Compound  Symmetry  System  Theory  Atomic volume [Å^3/atom]  expt.
ordered Cd₀.₄Zn₀.₆S₀.₆Se₀.₄  No. 44  +3% biaxial strain in the (010) plane  optB88-vdW  24  -
ordered W₀.₅Mo₀.₅Rh  No. 47  -  PET-OMat-S (machine-learned potential)  15  -
TaNb3W2C3  P3m1  -  r²SCAN  13  -
ordered W₀.₂₅Mo₀.₇₅Se₂  No. 187  -1.5% uniaxial strain along [11-20]  HSE06+D3(BJ)  19  -
MoGeO₂  No. 12  -3% biaxial strain in the (010) plane  HSE06  11  -
TiZrHfTe₅S  No. 1  -  rVV10  29  -
rock salt InN  -  -3% uniaxial strain along [110]  GGA-PBEsol  12  unstrained InN (P63mc): volume = 15.39 Å³/atom (diffraction)
SbSO  I4/mmm  +1% uniaxial strain along [110]  r2SCAN+D3(BJ)-ATM+SOC  17  -
ordered Sr₀.₅Ca₀.₅PtGe₃  No. 38  -  PET-OMat-S (machine-learned potential)  21  -
ordered Ba₀.₅Sr₀.₅SO₄  No. 148  at 5 GPa  PET-MAD-S 1.6+D3(BJ) (machine-learned potential)  13  -
WS₂  No. 166  -  optB88-vdW  18  WS2 (R3m): volume = 17.74 Å³/atom (diffraction)
GaPtMg₂O₆  No. 146  -  LDA  10  -